We ran r2SCAN+D3(BJ) on KNa4CuO2Se (P4/mmm, #123) and found that its volume is 20.2 Å3/atom.
We ran LDA on Ti3Te (titanium telluride) (Cmcm, #63) and found that its volume is 17.6 Å3/atom.
We ran CHGNet 0.3.0 (machine-learned potential) on 1T-Li2NiO2 and found that its lowest zone-centre optic mode frequency (negative when imaginary) is 217.1 cm^-1.
When ordered Hg0.25Zn0.75S0.25Te0.75 (P3m1, #156) is calculated with Stillinger-Weber (force field) (remark: without LO-TO splitting), the top zone-centre optical mode is 398 cm^-1.
We ran HSE on ordered GaAs0.5Sb0.5 (P3m1, #156) (on the lattice of Al2AsSb) and found that its calculated energy band gap is 0.00 eV. In experiments on unstrained GaAs0.5Sb0.5 (alloy, F-43m), the band gap is 0.81 eV.
We ran GGA-PBEsol on corundum-type In2O3 (R-3c, #167) (+0.75% biaxial strain in the (11-20) plane) and found that its calculated energy band gap is 1.07 eV. Experiment gives unstrained In2O3 (corundum type, R-3c) a band gap of 3.0 eV (approximate).
We ran r²SCAN on Ti2Au3 (C2/m) and found that its volume is 16.9 Å3/atom.
We ran PET-OMat-S (machine-learned potential) on WC-type ZrTe (+0.8% biaxial strain in the (10-10) plane) (remark: without LO-TO splitting) and found that its top zone-centre optical mode is 202 cm^-1.
We ran GGA-PBEsol on Ba3Zn2O5 (Immm) and found that its ΘD (elastic) is 324.6 K.
When TiVMo2O6 (titanium vanadium molybdenum oxide) (R3, #146) (+1.2% biaxial strain in the (0001) plane) is calculated with r²SCAN (remark: doubtful), the volume is 10.8 Å3/atom.
When Zr3ZnPtNiAl3 (P-6, #174) is calculated with GGA-PBEsol (remark: doubtful), the resistivity ρ at 300 K is 201.7 μΩ-cm.
We ran HLE16 on InGa5P3As3 (P3m1, #156) and found that its hole eff. mass (directional harmonic avg.) is 0.303 m0.
When MnSnS4 (manganese tin sulfide) (P2/m, #10) (+3% shear strain between [010] and [001]) is calculated with rVV10 (remark: without LO-TO splitting), the top zone-centre optical mode is 320 cm^-1.
We ran HSE on Co2Al2PbSi (Imma) and found that its volume is 15.4 Å3/atom.
When intermetallic TaMo7 (P4/mmm, #123) is calculated with HSE, the second-order elastic constant C33 is 517.0 GPa, the second-order elastic constant C44 is 112.9 GPa, the Poisson's ratio (Hill) is 0.293, the polycrystalline P-wave velocity is 6.370 km/s, the aggregate shear-wave velocity VS is 3.445 km/s and the ΘD (elastic) is 457.3 K.
We ran r2SCAN+rVV10 on wurtzite HgTe (P63mc) and found that its volume is 34.8 Å3/atom. In experiments on HgTe (F-43m), the volume is 33.85 Å³/atom (diffraction).